Computed values

* Ga2O11Si3Sn [P1]: HSE06+D3(BJ) (remark: without LO-TO splitting) highest-frequency Γ mode without LO–TO splitting 1118 cm^-1
* Br6GaIn2Na [R-3]: r²SCAN calculated density 4.296 g/cc, average nearest-neighbor distance ⟨d_NN⟩ 2.743 Å, length of lattice vector a 7.834 Å, c 17.49 Å, mean first-shell distance ⟨R⟩ for the Br site 2.550 Å
* GeIrTi [F-43m]: LAK volume 17.8 Å^3/atom
* CdCu3Te6Zn2 [P3m1]: r²SCAN density of states within about 0.4 eV of the Fermi energy 0.495 states/eV per atom
* Pt2AgAu [P2/m], +2% biaxial strain in the (001) plane: r²SCAN (remark: without LO-TO splitting) highest-frequency Γ mode without LO–TO splitting 184 cm^-1
* Mo3S5Te [P3m1]: r²SCAN+rVV10 calculated band gap 0.00 eV
* Ir4Ga3Al [P4/mmm]: vdW-DF-C09 volume 13.9 Å^3/atom
* AuGa3Ni4 [P4/mmm]: r²SCAN calculated band gap 0.00 eV
* BiCsTe2 [R-3m]: r²SCAN (remark: doubtful) harmonic mean of the directional hole effective masses 0.650 m_0
* KRhSe2 [R-3m]: HSE06 heat of formation -0.93 eV/atom
* A15 AuNb3, -0.5% biaxial strain parallel to (110): r²SCAN+SOC volume 17.6 Å^3/atom [measured: unstrained AuNb3 (Pm-3n): volume 17.56 Å³/atom (diffraction)]
* F6LuW [Fm-3m]: LDA density of states within about 0.2 eV of the Fermi energy 1.560 states/eV per atom
* BaCuS3Y [Cmcm], shear strain of +2.25% between the [001] and [010] directions: PBEsol (remark: doubtful) mean high-frequency relative permittivity 7.006, n_avg (long-wavelength limit, mean over directions) 2.647
* BrCoF [P21/m], with the lattice vectors of CoFCl: HSE06 magnetization M 1.00 Bohr magnetons per atom
* Cu2CdSiSe2Te2 [Fmm2]: PET-MAD-S 1.6+D3(BJ) (machine-learned potential) bulk elastic modulus 59 GPa
* O5SeY2 [Aem2]: rVV10 harmonic mean of the directional hole effective masses 1.941 m_0
* Ag2SO2 [Fdd2]: SevenNet-0 (machine-learned potential) highest Γ-point phonon frequency of the simulation cell 448.7 cm^-1
* CGe4Sn3 [P3m1], -1% uniaxial strain parallel to [0001]: r²SCAN volume 23.9 Å^3/atom
* AuF2Na [P63/mmc], with the lattice vectors of NaAgF2: TASK calculated band gap 0.96 eV
* Rb2SiTe4Zn [I-42m]: LDA calculated band gap 1.06 eV
* Ba3In4O9 [R-3]: PBE0-1/3 calculated minimum direct band gap 4.520 eV
* LiY2RuO6 [P21/c]: SevenNet-l3i5 (machine-learned potential) (remark: not the ground state; without LO-TO splitting) highest-frequency Γ mode without LO–TO splitting 650 cm^-1
* C4Si3Ti [P3m1]: M08-HX calculated band gap 3.77 eV
* Al5As3In2N4 [Cm]: OFR2 volume 16.0 Å^3/atom